Simulation summary

1. trigonal BiSbTe2 [No. 156], (0001)-plane biaxial strain: -1.2%: PBE+D3(BJ) average volume per atom 32 Å3/atom
2. In3GaYN5 [R3m]: DFT-PBE average volume per atom 16 Å3/atom
3. cubic AlSb (aluminum antimonide) [No. 216], (001)-plane biaxial strain: -0.8%: PBEsol+D3(BJ)-ATM average volume per atom 28 Å3/atom [experiment: unstrained AlSb (F-43m): volume = 28.86 Å³/atom (diffraction)]
4. Cs3Sb2I9 [P-3m1]: PET-OMat-S (machine-learned potential) average volume per atom 50 Å3/atom [experiment: volume = 46.04 Å³/atom (diffraction)]
5. alpha-tin monoxide: rev-vdW-DF2 average volume per atom 18 Å3/atom [experiment: volume = 17.48 Å³/atom (diffraction)]
6. monoclinic RuCoNi2Ge4 [No. 6], (001)-plane biaxial strain: -1.5%: MACE-MPA-0 (machine-learned potential) average volume per atom 14 Å3/atom
7. tetragonal RuCuAl2 [No. 123]: DFT (LDA) average volume per atom 13 Å3/atom
8. monoclinic In5AlN3As3 [No. 8], +0.75% [010] uniaxial strain: DFT-PBE average volume per atom 21 Å3/atom
9. hexagonal Be2LaN2Cl [No. 187]: MS2 average volume per atom 13 Å3/atom
10. triclinic HfTa2Nb2C5 [No. 2], C2/m ordering: DFT-PBEsol average volume per atom 11 Å3/atom
11. hexagonal InBN2 [No. 187]: r2SCAN+rVV10 average volume per atom 15 Å3/atom
12. ZnGeSi2P4 [I-4]: PET-MAD-S 1.6 (machine-learned potential) (remark: doubtful: it relaxed to a cell whose proportions differ from the given one's by over 8%) average volume per atom 19 Å3/atom
13. trigonal TaSbI [No. 156]: DFT (LDA) average volume per atom 25 Å3/atom
14. Sc3In2Ga3 [P-6m2]: DFT-PBE average volume per atom 22 Å3/atom
15. Zn3CSe [Pmmm]: MACE-MPA-0 (machine-learned potential) average volume per atom 17 Å3/atom
16. hexagonal La2PtCdGe2 [No. 187]: PET-OMAD-S (machine-learned potential) average volume per atom 23 Å3/atom
17. monoclinic ordered In0.5Ga0.25Al0.25N [No. 7]: DFT-PBE average volume per atom 14 Å3/atom
18. C14 HfAl2 [No. 194], (0001)-plane biaxial strain: +1%: MACE-MPA-0 (machine-learned potential) average volume per atom 18 Å3/atom
19. GeSi2N4 [R3m], -2.4% uniaxial strain along [1-100]: DFT-PBE average volume per atom 9 Å3/atom
20. wurtzite gallium nitride, -2% [1-100] uniaxial strain: GFN1-xTB (tight binding) average volume per atom 13 Å3/atom [experiment: unstrained GaN (P63mc): volume = 11.52 Å³/atom (diffraction)]
21. monoclinic Ge2SiN4 [No. 9], (001)-plane biaxial strain: +0.75%: PET-OMAD-S (machine-learned potential) average volume per atom 11 Å3/atom
22. tetragonal ErNd4Ni2Ga [No. 140]: DFT-PBE average volume per atom 25 Å3/atom
23. tetragonal ordered Cs3Cd0.5Zn0.5Br5 [No. 121], (001)-plane biaxial strain: +3%: DFT-PBE average volume per atom 44 Å3/atom
24. Ta2InC [P63/mmc]: WC average volume per atom 15 Å3/atom